Formula, Space group, System, Theory, Remark, Result, experiment
Ce3CuSi2, "Pnma, orthorhombic", -, r²SCAN, -, atomic volume 22.3 Å³/atom, -
Sc6MnRu5, Immm, -, r²SCAN, -, bulk modulus B0 135 GPa, -
(2-12)-oriented Ca2Ga2Se2S3 surface, "P1, triclinic", -, r²SCAN, perhaps lowered by a distortion, surface energy 0.38 J m⁻², -
Mn2TaSe6, "R-3, rhombohedral", -, r2SCAN+rVV10, -, calculated band gap 0.00 eV, -
delafossite copper(I) aluminate, "R-3m, rhombohedral", -, r²SCAN, -, density 5.14 g/cm^3; E_compound − E_competing phases -27 meV/atom; cohesive energy 5.58 eV/atom, "density = 5.104 g/cm³ (rhombohedral, X-ray)"
(110)-oriented Pd2B surface, "Pnnm, orthorhombic", -, RPBE, -, H adsorption energy (RPBE) -0.14 eV; energy of adsorption of OH (GGA-RPBE) -0.41 eV; RPBE adsorption energy of H relative to that of OH 0.27 eV, -
Ag16Sn7MoSe16S8, "Pm, monoclinic", -, r2SCAN+rVV10, -, shear modulus G 11 GPa; Young modulus 29 GPa, -
Ni5Si, "Cmmm, orthorhombic", -, r²SCAN, -, enthalpy of formation -0.26 eV/atom, -
rocksalt yttrium mononitride, -, -, HSE06, -, calculated direct band gap 1.56 eV; calculated fundamental gap including spin–orbit effects 1.07 eV, "smallest direct gap = 1.45 eV (powder, optical absorption edge), band gap = 1.5 eV"
InNb3O9, "P21, monoclinic", neutral niobium-site vacancy, r²SCAN, -, change in net magnetic moment per vacancy 1 Bohr magnetons, -
bismuth oxytelluride (Bi2O2Te), "I4/mmm, tetragonal", -, HSE06, with spin-orbit coupling, E_compound − E_competing phases 45 meV/atom, -
lanthanum stannate (La2Sn2O7), "P21/m, monoclinic", -, r2SCAN+rVV10, -, shear modulus G 19 GPa; Young modulus 52 GPa, -
(110)-oriented TiW surface, "Fd-3m, cubic", -, r²SCAN, -, surface energy 2.46 J m⁻², -
Ge2Te3, P-1, -, r2SCAN+rVV10, -, bulk modulus B0 13 GPa, -
(0001)-oriented Mg2PtSi surface, "P63/mmc, hexagonal", -, r²SCAN, -, E_vac − EF 2.08 eV, -
(21-31)-oriented Ca2Mg12Pt7 surface, "P-6, hexagonal", -, r²SCAN, -, surface energy 1.08 J m⁻², -